1. 1T-ZrSe2 [P-3m1]: r²SCAN+rVV10 lattice constant a 3.788 Å, lattice constant c 6.183 Å; vs experiment: a = 3.77, c = 6.138 Å (octahedral, metal-rich sample)
2. BiNbO4 [Pnna]: hybrid DFT (HSE06) electronic permittivity 5.06
3. VMoO5 [P4/n]: r²SCAN+U+rVV10 formation energy -2.13 eV/atom
4. KF [Fm-3m]: r²SCAN+D3 static dielectric constant 5.2; vs experiment: static permittivity = 5.46 (tabulated)
5. In2BP3O12 [P63/m], geometry optimized with r2SCAN: DD-RSH-CAM with spin-orbit coupling calculated band gap 8.67 eV
6. rock-salt TmAs [Fm-3m]: DFT (PBEsol) formation energy -1.54 eV/atom; vs experiment: formation enthalpy = -72.8 kcal/mol (NaCl structure)
7. SrGa2S4 [Fddd]: revPBE formation energy -1.14 eV/atom
8. CuSiO3·H2O [R-3]: revPBE (remark: in its own antiferromagnetic order) net magnetic moment 0.00 μB/atom